First-principles data

r2SCAN+U predicts that CsHMnO$_{10}$P$_3$ (#5) has a maximum local spin magnetic moment μ$_{spin}$ within a sphere of 3.36 μ_B.
r2SCAN predicts that FeLaSi (#62) has a maximum local spin magnetic moment μ$_{spin}$ within a sphere of 2.56 μ_B and an energy of the lowest competing magnetic order relative to the lowest altermagnetic order of -34 meV per magnetic atom.
r2SCAN predicts that NaMnAs (P4/nmm) has a maximum local spin magnetic moment μ$_{spin}$ within a sphere of 3.96 μ_B. In experiments on NaMnAs (P4/nmm), the ordered moment is 4.01 μB (PbFCl type, for Mn, extrapolated to 0 K).
r2SCAN gives gamma-CuMoO$_4$ (#2) a maximum local spin magnetic moment μ$_{spin}$ within a sphere of 0.67 μ_B.
r2SCAN+rVV10 predicts that NiPS$_3$ (#12) has a maximum local spin magnetic moment μ$_{spin}$ within a sphere of 1.39 μ_B. Measurements on NiPS3 (C2/m) find an ordered moment of 1.05 μB (monoclinic layered honeycomb, for Ni, quoted from earlier experiment).
r2SCAN+U predicts that Rb2MoCl2F4 (C2/m) has a maximum local spin magnetic moment μ$_{spin}$ within a sphere of 1.07 μ_B.
r2SCAN predicts that PtTiZn (#194) has a maximum local spin magnetic moment μ$_{spin}$ within a sphere of 0.39 μ_B.
r2SCAN predicts that Ta2Nb5Co6 (R-3m) has a maximum local spin magnetic moment μ$_{spin}$ within a sphere of 1.13 μ_B.
r2SCAN gives PdS$_4$V$_2$ (#2) a maximum local spin magnetic moment μ$_{spin}$ within a sphere of 1.51 μ_B.
r2SCAN gives MgCrN2 (P63/mmc) a maximum local spin magnetic moment μ$_{spin}$ within a sphere of 0.94 μ_B.
r2SCAN gives Ga4NbO8 (C2/m) a maximum local spin magnetic moment μ$_{spin}$ within a sphere of 0.26 μ_B.
r2SCAN predicts that Fe$_3$Ni$_{12}$W (#123) has a maximum local spin magnetic moment μ$_{spin}$ within a sphere of 3.24 μ_B.
r2SCAN+U+rVV10 gives CdCl2-type Cl$_2$Ni a maximum local spin magnetic moment μ$_{spin}$ within a sphere of 1.67 μ_B. In the lab, it shows an ordered moment of 2.11 μB (for Ni).
r2SCAN+U predicts that FeIrO$_6$Tl$_2$ (#148) has a maximum local spin magnetic moment μ$_{spin}$ within a sphere of 3.96 μ_B.
r2SCAN predicts that FeMg$_2$Sc$_2$ (#139) has a maximum local spin magnetic moment μ$_{spin}$ within a sphere of 2.37 μ_B.
r2SCAN gives InLa$_4$Sn$_3$ (#25) a maximum local spin magnetic moment μ$_{spin}$ within a sphere of 0.16 μ_B.
r2SCAN+rVV10 gives Cs$_5$S$_6$V$_2$ (#15) a maximum local spin magnetic moment μ$_{spin}$ within a sphere of 1.19 μ_B, an average spin splitting in the highest 1 eV of occupied states of 0.007 eV, an avg. spin splitting (CBM to CBM + 1 eV) of 0.010 eV and an energy of the lowest competing magnetic order relative to the lowest altermagnetic order of -0.3 meV per magnetic atom.
r2SCAN predicts that Ca$_2$NbO$_6$Pd (#11) has a maximum local spin magnetic moment μ$_{spin}$ within a sphere of 0.53 μ_B and an energy of the lowest competing magnetic order relative to the lowest altermagnetic order of -40 meV per magnetic atom.
r2SCAN+U gives ziesite (Cu$_2$O$_7$V$_2$) a maximum local spin magnetic moment μ$_{spin}$ within a sphere of 0.72 μ_B and an energy of the lowest competing magnetic order relative to the lowest altermagnetic order of -3.9 meV per magnetic atom. In the lab, Cu2O7V2 (Fdd2) shows an ordered moment of 0.93 μB (for Cu, neutron diffraction).
r2SCAN gives VPd9In2 (P4/mmm) a maximum local spin magnetic moment μ$_{spin}$ within a sphere of 1.47 μ_B.
r2SCAN+rVV10 predicts that Ga$_2$Mn$_2$S$_5$ (#164) has a maximum local spin magnetic moment μ$_{spin}$ within a sphere of 4.26 μ_B.
r2SCAN+U gives BiMnNbO$_5$ (#2) a maximum local spin magnetic moment μ$_{spin}$ within a sphere of 4.19 μ_B.
r2SCAN+U predicts that CrO$_6$Sr$_2$W (#139) has a maximum local spin magnetic moment μ$_{spin}$ within a sphere of 2.32 μ_B.
r2SCAN+U gives Ba$_2$FeO$_6$Y (#225) a maximum local spin magnetic moment μ$_{spin}$ within a sphere of 2.74 μ_B.
r2SCAN gives GaMn$_2$Ru$_3$ (#65) a maximum local spin magnetic moment μ$_{spin}$ within a sphere of 3.36 μ_B.
r2SCAN predicts that LaFePdSb2 (P21/m) has a maximum local spin magnetic moment μ$_{spin}$ within a sphere of 2.45 μ_B.
r2SCAN predicts that CoMg$_2$Y$_2$ (#15) has a maximum local spin magnetic moment μ$_{spin}$ within a sphere of 1.23 μ_B.
r2SCAN+U predicts that Cr$_3$Na$_3$O$_8$V (#5) has a maximum local spin magnetic moment μ$_{spin}$ within a sphere of 2.44 μ_B.
r2SCAN gives B$_2$Fe$_5$SiTi$_2$ (#127) a maximum local spin magnetic moment μ$_{spin}$ within a sphere of 0.57 μ_B.
r2SCAN+U gives Cs$_2$LaNp$_3$O$_{12}$ (#12) a maximum local spin magnetic moment μ$_{spin}$ within a sphere of 0.96 μ_B, an average spin splitting in the highest 1 eV of occupied states of 0.016 eV, an avg. spin splitting (CBM to CBM + 1 eV) of 0.019 eV and an energy of the lowest competing magnetic order relative to the lowest altermagnetic order of -0.1 meV per magnetic atom.
r2SCAN predicts that Na3Ag2HP4O14 (P-1) has a maximum local spin magnetic moment μ$_{spin}$ within a sphere of 0.48 μ_B.
r2SCAN+rVV10 gives V7S12 (C2/m) a maximum local spin magnetic moment μ$_{spin}$ within a sphere of 1.68 μ_B.